Ta2NbC2 (R-3m), V substituting for Ta, 1 in 14 by PET-OMat-S (machine-learned potential) => substitution energy 0.44 eV
WMoSe₃Te, two-dimensional crystal by GGA-PBE (remark: doubtful) => electron affinity 3.94 eV
Ag₁₁CuSn₄ (Fmm2, orthorhombic), neutral Ag vacancy defect (v_{Ag}) (site 4 of 5), 32-atom host supercell, chemical potentials taken from the elemental phases by GGA-PBE => defect formation energy 0.33 eV
α-silicon nitride (P31c, trigonal), neutral N vacancy defect (v_{N}) (site 1 of 4), 28 atoms per supercell by GGA-PBEsol => computed widest gap near the Fermi level 1.510 eV, computed gap between filled and empty levels 0.320 eV [expt.: undoped Si3N4 (P31c): optical gap 5.6 eV (powder, diffuse reflectance edge)]
NbTaTi₂Si₄ (Pmmm, orthorhombic), neutral Ti vacancy defect (v_{Ti}) (next to 8 Si and 4 Ta), 32 atoms per supercell by r²SCAN => mean outward shift of the defect site's first shell of neighbours -0.110 Å, largest shift of a host atom 0.265 Å
Ti₃CN₂ (C2/m, monoclinic), neutral C vacancy defect (v_{C}), 30 atoms per supercell by GGA-PBEsol => mean outward shift of the defect site's first shell of neighbours 0.101 Å, largest shift of a host atom 0.115 Å
Hf2ZrMoPb2 (Immm) by PET-MAD-S 1.6 (machine-learned potential) (remark: doubtful: it relaxed to a cell whose proportions differ from the given one's by over 8%) => volume 22.2 Å³ per atom
HAlO2 (Pa-3) by GGA-PBEsol => volume 6.8 Å³ per atom [expt.: HAlO2 (Pnma): volume 7.38 Å³/atom (diffraction)]
cubic perovskite rubidium calcium fluoride, neutral Rb vacancy defect (v_{Rb}), 40-atom host supercell, chemical potentials taken from the elemental phases by r²SCAN (remark: doubtful: the cell's symmetry or starting geometry may have kept it from a lower structure) => defect formation energy 6.95 eV
rutile VO2 (P42/mnm) by GGA-PBE => lattice constant a 4.583 Å, lattice constant c 2.838 Å, density 4.620 g/cm³, mean distance to the nearest neighbour 1.922 Å, shortest distance between two atoms 1.922 Å [expt.: a = 4.53, c = 2.869 Å (VO2 (R), rutile, polycrystal), density 4.65 g/cm³ (tetragonal, theoretical density)]
Cs₂MoTlF₆ (Fm3̄m, cubic), (110) face, 10.1-Å-thick slab by r2SCAN+D3(BJ) => largest spin moment on one atom 1.694 μB
LuH₃O₃ (P6₃, hexagonal), Ti substitutional on Lu (Ti_{Lu}), 1 of 4 replaced by r²SCAN => net spin moment of the cell 1 μB, largest spin moment on one atom 0.922 μB
tetragonal barium titanate by GGA-PBE => mean electronic relative permittivity 5.825, long-wavelength refractive index (mean over directions) 2.413 [expt.: electronic permittivity 5.76 (square of refractive index), refractive index 2.49 (at 514 nm)]
LiCu₂Sn (P6₃/mmc, hexagonal) by PET-MAD-S 1.6 (machine-learned potential) => energy of formation -0.19 eV per atom
orthorhombic perovskite strontium hafnate (Pnma, orthorhombic), (100) face, 8.7-Å-thick slab by GGA-PBEsol => electron affinity 2.25 eV
ZnSb2O4 (P42/mbc), Sn substituting for Sb, 1 in 8 by RPBE => largest spin moment on one atom 0.414 μB
TaW (Cmmm, orthorhombic), (100) face, 4.8-Å-thick slab by GGA-PBEsol (remark: doubtful) => density of states within about 0.2 eV of the Fermi level 1.312 states/eV per atom
MgZnSe2 (R3m), (11-20) surface, 8.1 Å film by PET-OMat-S (machine-learned potential) => surface energy 0.35 J/m²
Mn3Sn (P63/mmc), (0001) surface, 8.6 Å film by GGA-PBE => surface energy 1.51 J/m²
HfZrTi₂O₈ (Imm2, orthorhombic), (010) face, 10.1-Å-thick slab by GGA-PBEsol => electron affinity 5.30 eV
antimony trisulfide (C2/m, monoclinic) by SevenNet-0+D3(BJ) (machine-learned potential) => volume 23.1 Å³ per atom [expt.: Sb2S3 (Pnma): volume 24.36 Å³/atom (diffraction)]
CsCl-type HfCo, (110) face, 8.9-Å-thick slab by GGA-PBE => density of states within about 0.2 eV of the Fermi level 0.698 states/eV per atom, largest spin moment on one atom 0.039 μB
ordered Hf₀.₅Zr₀.₅ (P6̄m2, hexagonal), (112̄0) face, 9.5-Å-thick slab by AM05 (remark: doubtful) => density of states within about 0.2 eV of the Fermi level 0.868 states/eV per atom
TiSnO₄ (I4̄m2, tetragonal) by SevenNet-0 (machine-learned potential) => volume 13.1 Å³ per atom